* hexagonal TaNbN$_2$ in P-6m2: SCAN calculated E$_g$ 0.0 eV
* Al in Fm-3m: r2SCAN electronic density of states near the Fermi level (within about 0.2 eV) 0.348 states/eV per atom, mean carrier speed at the Fermi energy 15.40 10⁵ m/s, Hill shear modulus 45.71 GPa, Young's modulus (Voigt–Reuss–Hill average) 117.8 GPa, elastic constant C$_{11}$ 146.1 GPa, elastic constant C$_{12}$ 66.48 GPa [experimental value: shear modulus 26 GPa (fcc), Young's modulus 68.9 GPa (wire), C11 108 GPa (fcc, single crystal, 298 K), C12 61 GPa (single crystal, 300 K)]
* LaSn2TaO6 in C2/m: MACE-MPA-0 (machine-learned potential) bulk modulus K 86 GPa
* caesium silver antimony chloride double perovskite in Fm-3m: LAK mean atomic volume 31 Å^3/atom [experimental value: volume 30.32 Å³/atom (213 K, diffraction)]
* tetragonal calcium titanium oxide in P4mm, on the lattice of PbTiO3: GW (G0W0 from LDA) calculated lowest direct bandgap 4.829 eV [experimental value: unstrained CaTiO3 (orthorhombic perovskite, Pnma): smallest direct gap 3.5 eV (Gamma-Gamma, approximate)]
* cubic SnCe$_3$ in Pm-3m: LDA mean atomic volume 25 Å^3/atom
* Cu3AsSe4 in I-42m, at 3 GPa: r2SCAN electronic density of states near the Fermi level (within about 0.2 eV) 0.219 states/eV per atom
* orthorhombic WTiSi$_4$ in Cmmm: r2SCAN+rVV10 calculated E$_g$ 0.0 eV